With GLLB-SC, we obtain for Bi2O3 in Fd-3m a me* of 0.62 m_0. Calculations on Rb5Cl4I in P4/mmm, tetragonal (at the lattice parameters of Cs5Cl4I) with GGA-PBE yield an average nearest-neighbor distance ⟨dNN⟩ of 3.519 Å and a mean radius of the first coordination shell around the rubidium site of 3.663 Å. Calculations on Zn3Ag in P-6m2, hexagonal ((0001) biaxial strain, ε = +3.6%) with PET-OMAD-S (machine-learned potential) yield a volume per atom of 15 Å³ per atom. With rSCAN, we obtain for RuSr2O2S2 in Imm2, orthorhombic a density of states N(E) averaged over approximately EF ± 0.2 eV of 0.427 states/eV per atom. With PBEsol+U, we obtain for kesterite Cu2ZnSnSe4 in I-4 (+2.4% biaxial strain in the (001) plane) a volume per atom of 23 Å³ per atom. As measured, unstrained Cu2ZnSnSe4 (I-42m) has a volume of 22.93 Å³/atom (diffraction). With GGA-PBE, we obtain for Cu in I4/mmm a volume per atom of 12 Å³ per atom. In experiments on Cu (Fm-3m), the volume is 11.49 Å³/atom (180 K, diffraction). With GGA-PBEsol, we obtain for MnTiCaSrO6 in Pmmm, orthorhombic a magnetic moment per atom of 0.3 Bohr magnetons per atom. Calculations on W3Mo3B2P2 in Amm2 (-1% biaxial strain in the (001) plane) with PET-MAD-S 1.6 (machine-learned potential) yield a strain energy per atom of 3.109 meV per atom and an average in-plane stress (tensile positive) of -3.835 GPa. Calculations on SnZrPb2O6 in Amm2, orthorhombic with GGA-PBEsol (remark: without LO-TO splitting) yield a highest phonon wavenumber at q = 0 (without LO–TO splitting) of 719 cm-1. With r²SCAN+rVV10, we obtain for HgSiBi2 in P3m1, trigonal a density of states N(E) averaged over approximately EF ± 0.2 eV of 0.476 states/eV per atom and a mean carrier speed at the Fermi energy of 4.707 10⁵ m/s. Calculations on ZnMgO2 in C2/m, monoclinic ((001) biaxial strain, ε = +3%) with PET-MAD-S 1.6 (machine-learned potential) yield a strain energy per atom of 15.18 meV per atom and an average in-plane stress (tensile positive) of 7.929 GPa. Calculations on vanadium hemicarbide in Fd-3m, cubic with GFN1-xTB (tight binding) yield a lowest Γ-point phonon frequency excluding acoustic modes (imaginary reported as negative) of 134.7 cm-1. Calculations on MnBeAsCl in Cm, monoclinic with DFT-LDA yield a magnetic moment per atom of 0.0 Bohr magnetons per atom. Calculations on a sheet of diphosphorus triselenide with HSEsol yield a calculated energy gap of 2.6 eV. With rev-vdW-DF2, we obtain for Ge3C5 in Cm a formation energy of 1.0 eV/atom. With LDA+U, we obtain for Li3SbNi2O6 in C2/m, monoclinic (C2/m-ordered, unlike-pair fraction 67%) a highest spin moment of any atom of 1.667 Bohr magnetons. As measured, Li3SbNi2O6 (C2/m) has an ordered moment of 1.62 μB (for Ni, low-temperature neutron powder diffraction). With GGA-PBEsol, we obtain for VTaTi2S8 in Cmm2, orthorhombic a volume per atom of 19 Å³ per atom. Calculations on ReSSe in R3m, rhombohedral with RPBE (remark: doubtful: it includes the strain energy of another functional's geometry) yield a formation energy of 0.0 eV/atom. With DFT-LDA, we obtain for tetragonal molybdenum monoboride ((110) biaxial strain, ε = -2.4%) a volume per atom of 10 Å³ per atom. In the lab, unstrained MoB (I41/amd) shows a volume of 10.23 Å³/atom (diffraction). With DFT-LDA, we obtain for Zn5S4Te in I-4m2 (-4.5% biaxial strain in the (001) plane, other dimensions held) an average nearest-neighbor distance ⟨dNN⟩ of 2.266 Å, a shortest Zn–neighbor distance in the first coordination shell of 2.242 Å and a maximum distance from Zn to its first-shell neighbors of 2.475 Å. With MACE-MPA-0 (machine-learned potential), we obtain for Sn2GeSiO8 in Cmm2 (+2% biaxial strain in the (001) plane, other dimensions held) a strain energy per atom of 9.695 meV per atom and an average in-plane stress (tensile positive) of 6.801 GPa. Calculations on V4SrCs2O12 in P4/mmm, tetragonal (-3% [001] uniaxial strain) with r2SCAN meta-GGA yield a hole effective mass mh* harmonically averaged over directions of 2.472 m_0, a strain energy per atom of 4.055 meV per atom and a uniaxial stress (+ tensile, − compressive) of -2.029 GPa. With GGA-PBEsol, we obtain for Al6Ir in I4/mmm, tetragonal a volume per atom of 16 Å³ per atom. With PBE+U, we obtain for NiKGeO4 in Cc, monoclinic a volume per atom of 16 Å³ per atom. Calculations on silver indium disulfide in Pmm2, orthorhombic with GGA-PBEsol yield a volume per atom of 24 Å³ per atom. As measured, AgInS2 (R-3m) has a volume of 19.76 Å³/atom (diffraction). Calculations on PtCo2Si6 in Immm with GGA-PBE yield a volume per atom of 14 Å³ per atom. With GGA-PBE, we obtain for gadolinium(III) nitride in Fm-3m, cubic ((110) biaxial strain, ε = +0.5%) a crystal density of 9.118 g cm⁻³, an average nearest-neighbor distance ⟨dNN⟩ of 2.495 Å, a shortest Gd–neighbor distance in the first coordination shell of 2.495 Å, a maximum distance from Gd to its first-shell neighbors of 2.505 Å and an out-of-plane strain normal to (110) of -0.265 %. In experiments on unstrained GdN (NaCl type, Fm-3m), the density is 9.1 g/cm³. Calculations on Sr2PbZrO6 in Fm-3m with r2SCAN meta-GGA yield a formation energy of -2.7 eV/atom. Calculations on Mg2Si in Fm-3m with GW (G₀W₀@PBE) yield a calculated lowest direct band-gap energy E_dir of 2.375 eV. Experimentally, it has a smallest direct gap of 2.17 eV. With GGA-PBEsol, we obtain for AlCoFeMn in F-43m, cubic a compression modulus of 216 GPa. Calculations on TiSi2C3 in P3m1 (-4.5% biaxial strain in the (0001) plane) with WC yield a calculated lowest direct band-gap energy E_dir of 0.930 eV. With HSE06 hybrid DFT, we obtain for PbHfSi4N8 in Pm, monoclinic a calculated energy gap of 2.2 eV.